Computed values

When CuTl5 (P4/mmm) (on the lattice of CuIn5) is calculated with HSE06 (remark: doubtful), the average DOS within approximately ±0.2 eV of the Fermi level is 0.347 states/eV per atom.
We ran HSE06@PBE on a sheet of CdI2 and found that its valence band maximum below the vacuum level is 6.95 eV.
We ran r²SCAN on Rb2NbCl6 (Fm-3m) (on the lattice of Rb2NbBr6) and found that its average DOS within approximately ±0.2 eV of the Fermi level is 1.433 states/eV per atom, its Hill shear modulus is 3.02 GPa, its Young's modulus (Voigt–Reuss–Hill average) is 7.13 GPa, its C11 is 7.51 GPa, its C12 is 1.80 GPa and its C44 is 3.14 GPa.
We ran HSE06 on K5AgO2Se (P4/mmm) (-1% uniaxial strain along [001]) and found that its calculated VBM–CBM gap is 2.79 eV.
When TiRhAgAl (I-4m2) is calculated with LDA, the average DOS within approximately ±0.2 eV of the Fermi level is 0.822 states/eV per atom and the Fermi velocity averaged over the Fermi surface is 2.542 10⁵ m/s.
When MoFeIrGe (R3m) is calculated with PBEsol, the magnetization M is 0.00 μ_B/atom.
We ran r²SCAN+rVV10 on ordered Mg0.5Zn0.5SnP2O8 (C2/m) ((001) biaxial strain, ε = +3%) and found that its calculated smallest valence-to-conduction band gap at the same k-point is 3.410 eV.
We ran PBEsol on YSc2Hf3N6 (C2/m) and found that its calculated VBM–CBM gap is 0.00 eV.
When Ti3Cu4 (I4/mmm) ((001) biaxial strain, ε = +2.4%) is calculated with PBEsol+SOC, the magnetization M is 0.05 μ_B/atom.
We ran PBEsol on NiFe (Pm-3m) and found that its magnetization M is 1.74 μ_B/atom. As measured, Fe0.5Ni0.5 (alloy, Fm-3m) has a saturation moment per atom of 1.69 μB (experimental value quoted from Swartzendruber et al.).
We ran r²SCAN+D3(BJ) on VSnPtSe6 (Cm) (spins alternating (010) planes) (remark: doubtful: it includes the strain energy of another functional's geometry) and found that its energy relative to the ferromagnetically initialized configuration is 6.57 meV per V atom.
When FeNiAl2 (P4/mmm) is calculated with r²SCAN (remark: without LO-TO splitting), the highest optical phonon frequency at Γ is 405 1/cm.